- RuNi2Pt2Pd (space group P4/mmm, #123), +2% (001) biaxial strain, out-of-plane dimension fixed: GGA-PBEsol net spin moment 0.2 μB/atom
- Pt4Ni5 (space group C2/m, #12), spin-paired calculation: GGA-PBEsol theoretical band gap Eg 0.0 eV
- YGa2 (space group P6/mmm, #191): HSE mean atomic volume 21 Å³/atom [experiment: volume 21.10 Å³/atom (diffraction)]
- B2AsBi (space group R3m, #160): BEEF-vdW formation energy per atom 0.5 eV/atom
- Hf2BiSb3 (space group Fmm2): HSEsol theoretical band gap Eg 0.0 eV
- TiOI2 (space group R3m, #160): rev-vdW-DF2 mean atomic volume 22 Å³/atom
- Zr2CdC (space group P63/mmc, #194): BEEF-vdW mean atomic volume 19 Å³/atom
- Co2RhAl4 (space group R-3m, #166): HSE mean atomic volume 13 Å³/atom